First-principles data

Calculations on ErPd2Si2 in I4/mmm with DFT-r2SCAN yield a net magnetic moment of 0.57 μB per atom. In the lab, ErPd2Si2 (I4/mmm) shows a saturation moment per atom of 1.52 μB (single crystal, in a saturating field, along c, 1.8 K, vibrating-sample magnetometry at 120 kOe along the easy c axis).

Calculations on tetragonal RuCo2GeSi2(110) in P4mm (8.1 Å film) with DFT-HSE06 yield a net magnetic moment of 0.27 μB per atom.